Simulation summary

| Formula | Symmetry | Case | Theory | Remark | Result | lab value |
|---|---|---|---|---|---|---|
| Ca2Hg3CdO6 | P-3m1 | - | r²SCAN | - | magnetic moment per atom 0.0 μ_B/atom | - |
| NdB6 | Pm-3m | - | r²SCAN | - | ρ 4.94 g/cm3; decomposition energy ΔE_d (compound minus competing phases) -96 meV per atom; total density of states (TDOS) at E_F 0.10 per eV per atom | density = 4.94 g/cm³ (X-ray density) |
| Mg5InAl9Te20 | I-4 | - | r²SCAN+rVV10 | - | mean atomic volume 32 Å^3/atom | - |
| calcium scandium aluminum oxide CaSc₄Al₆O₁₆ | C2/m | neutral missing oxygen atom | r²SCAN | - | ΔM_tot per vacancy 0.00 μ_B | - |
| cesium magnesium scandium selenide CsMgScSe₃ | Cmcm | - | r²SCAN+rVV10 | - | magnetic moment per atom 0.0 μ_B/atom | - |
| 3R-InSe | - | - | r²SCAN | - | bulk modulus B_0 19 GPa | bulk modulus = 35 GPa (3-layer polytype, ultrasonic measurement) |
| K2Sc12Ge3PS11 | C2 | element: P, hole: whole | r²SCAN, with a whole hole | - | first inflection point of the P K-edge with a full core hole 2142.3 eV; P K-edge first-peak energy with a full core hole 2144.5 eV; full-core-hole (FCH) P 1s photoabsorption cross section at the lowest-energy peak 0.151 Mb; energy of the strongest P K-edge peak (full core hole) 2149.9 eV | - |
| yttrium iridium sulfide YIrS₃ | Cmcm | - | r²SCAN | - | formation energy -1.4 eV atom⁻¹ | - |
| titanium nitride Ti₃N | R3̄c | - | r²SCAN | - | ρ 4.75 g/cm3; decomposition energy ΔE_d (compound minus competing phases) 27 meV per atom; cohesive energy E_c 5.78 eV atom⁻¹; total density of states (TDOS) at E_F 0.75 per eV per atom | - |
| silver gold scandium oxide AgAu₆Sc₇O₁₄ | P1̄ | - | HSE06 | - | computed electronic band gap E_g with SOC included 2.88 eV | - |
| lanthanum copper sulfide LaCu₃S₃ | Pnma | - | HSE06+D3 | - | computed E_g^dir 2.01 eV; computed electronic band gap E_g with SOC included 1.89 eV; ρ 6.00 g/cm3; decomposition energy ΔE_d (compound minus competing phases) 0 meV per atom | - |
| cesium manganese selenide Cs₂MnSe₂ | P2/m | - | HSE06 | - | computed E_g 2.3 eV | - |
| sodium magnesium rhodium fluoride Na₁₅MgRh₈F₄₈ | P312 | (0001) surface plane | r²SCAN | - | surface energy γ 0.4 J/m² | - |
| (C₁₆H₁₇ONSe)(C₁₆H₁₇O₂N) | P1 | - | G0W0 from r²SCAN (with r²SCAN's spin-orbit coupling added) | - | computed spin-orbit-corrected G0W0 minimum direct gap 4.66 eV; computed E_g,dir − E_g (G0W0+SOC) 0.04 eV | - |
| silver aluminum tin selenide AgAlSnSe₄ | I4̄ | - | HSE06 | - | computed E_g 2.1 eV | AgAlSnSe4 (tetragonal): band gap = 1.85 eV |
| Fe-Ir compound FeIr₈ | I4/mmm | (100) surface plane | r²SCAN | - | surface energy γ 2.9 J/m² | - |
| Ho₂Te₄O₁₁ | C2/c | - | HSE06 | 4f levels left out | computed E_g 4.6 eV | - |
| CuGa₃P₂Se₂ | P4̄m2 | - | HSE06 with spin-orbit coupling where it matters, at 300 K | - | m*_DOS,h (HSE06) 0.68 mₑ | - |
| Ta2MoO6 | P-31m | - | r²SCAN+U | - | magnetic moment per atom 0.0 μ_B/atom | - |
| magnesium aluminum vanadium oxide MgAl₈V₃O₁₆ | P1 | - | r²SCAN+U | - | max. atomic moment 2.14 μ_B; volume magnetization μ_0M 0.00 T; FM stabilisation energy against the most favourable competing order -172 meV per magnetic atom | - |
| HfIr | Cmcm | (010) surface | r²SCAN | - | workfunction 4.2 eV | - |
| PtTe | R-3m | (0001) surface | rev-vdW-DF2 | - | workfunction 4.8 eV | - |
| Hf4Si5Se | Cmcm | - | r²SCAN | - | mean atomic volume 17 Å^3/atom | - |
| hafnium titanium nitride HfTi₅N₆ | C2/m | (021) surface plane | RPA, on RPBE's structures | - | RPA adsorption energy of CO -1.97 eV | - |